DFT results

crystal; space group; lab value; method; cell volume per atom [Å³/atom]
BaAl2Si2 (barium aluminum silicide); P-3m1; BaAl2Si2 (Pnma): volume 23.12 Å³/atom (10 K, diffraction); r²SCAN; 24.3
Mn3Pd5; P4/mmm; -; r²SCAN; 14.8
K3LiPd2O6 (potassium lithium palladium oxide); C2/m; -; r²SCAN; 12.5
NbSbO5; C2/c; -; r²SCAN; 12.2
Tb3Mn2C6 (terbium manganese carbide); P6_3/m; -; r²SCAN; 13.0
KPuP2S7; P2_1/c; volume 24.21 Å³/atom (diffraction); r²SCAN; 24.9
BaNi2Cu; R-3m; -; r²SCAN; 19.8
intermetallic Ho2RhIn8; P4/mmm; -; r²SCAN; 23.2
intermetallic YAgZn2; Fm-3m; -; r²SCAN; 18.3
Sc8IrZn2; C2/m; -; r²SCAN; 20.9
TaFe2Ni9; P4/mmm; -; r²SCAN; 11.2
intermetallic HfTaNb2; P4/mmm; -; r²SCAN; 19.1
Cr14MoO24; P-1; -; r2SCAN+U; 10.1
RbFe2Br8 (rubidium iron bromide); C2/m; -; r2SCAN+U+rVV10; 34.1
Ac2ZnMnO6 (actinium zinc manganese oxide); C2/m; -; r2SCAN+U; 12.3
V12AuGe3 (vanadium gold germanide); Pmmm; -; r²SCAN; 13.7
intermetallic YbHfIr2; P4/mmm; -; r²SCAN; 18.3
intermetallic Ti2TaW6; C2/m; -; r²SCAN; 16.1
intermetallic La3PtCu2In3; P-62m; -; r²SCAN; 23.8
BaNiUS3 (barium nickel uranium sulfide); Cmcm; -; r²SCAN; 22.8
Mg6GaSi; Amm2; -; r²SCAN; 20.2
CsCu3TiSe4; P21/m; -; r2SCAN+rVV10; 24.0
intermetallic ScPd14Au; P4/mmm; -; r²SCAN; 15.3
TlInPuCl6 (thallium indium plutonium chloride); Pc; -; r2SCAN+U; 29.8
Ac(OH)Br2; P2_1/m; -; r2SCAN+rVV10; 22.2
SiSb2; Pbam; -; r2SCAN+rVV10; 29.5
K2PtBr6; C2/m; K2PtBr6 (Fm-3m): volume 30.80 Å³/atom (diffraction); r2SCAN+rVV10; 29.6
C4H14Br4N2Sn; P2_1/c; volume 13.13 Å³/atom (298 K, diffraction); r2SCAN+rVV10; 12.5
Y3RuAl3Ge2; P-62m; -; r²SCAN; 19.8
HgZr4(PO4)6; R-3; -; r²SCAN; 14.7
Cs2PaCl6; Fm-3m; -; r2SCAN+rVV10; 32.6
intermetallic SrEuCd2Sn2; P3m1; -; r²SCAN; 28.5